Simulation summary

Task: estimate the PBEsol result for the (11-20) facet of Ti2N (space group R-3m, No. 166) (6.0 Å thick film).
Answer: surface energy 2.96 J/m2

Q: What does PBEsol give for ZrSiSe (space group P4/nmm, No. 129)?
A: The volume is 17.9 Å³/atom.
Measurements on ZrSiSe (P4/nmm) find a volume of 18.30 Å³/atom (diffraction).

Q: What does PBE+D2 give for the (100) facet of Ga3Zr (space group I4/mmm, No. 139) (7.8 Å thick film) (remark: doubtful: it includes the strain energy of another functional's geometry)?
A: The surface energy is 1.89 J/m2.

Q: What does PBEsol give for phosphorus incorporated on the sulfur sublattice in a sheet of In6TeSe3S2 (1 in every 6 substituted) (remark: doubtful)?
A: The ionization energy is 5.80 eV.

Task: estimate the PET-OMat-S+D3(BJ) (machine-learned potential) result for a neutral antimony-on-aluminum antisite (next to 2 P and 2 Sb) in Al4P3Sb (space group Amm2, No. 38) (32-atom cell, chemical potentials of the pure elements).
Answer: formation energy 2.14 eV

Q: What does PBEsol give for bromine incorporated on the selenium sublattice in stannite-type SnZnCu2Se4 (1 in every 16 substituted)?
A: The substitution energy is 0.25 eV.

Task: estimate the r²SCAN+SOC result for a neutral N vacancy (site 2 of 5) in HfZr3TiN5 (space group R3m) (40-atom cell, from the pure elements) (remark: doubtful: it includes the strain energy of another functional's geometry).
Answer: formation energy 3.29 eV

Q: What does MACE-MPA-0 (machine-learned potential) give for the (001) facet of pyrite-type NiP2 (8.1 Å thick film)?
A: The surface energy is 0.90 J/m2.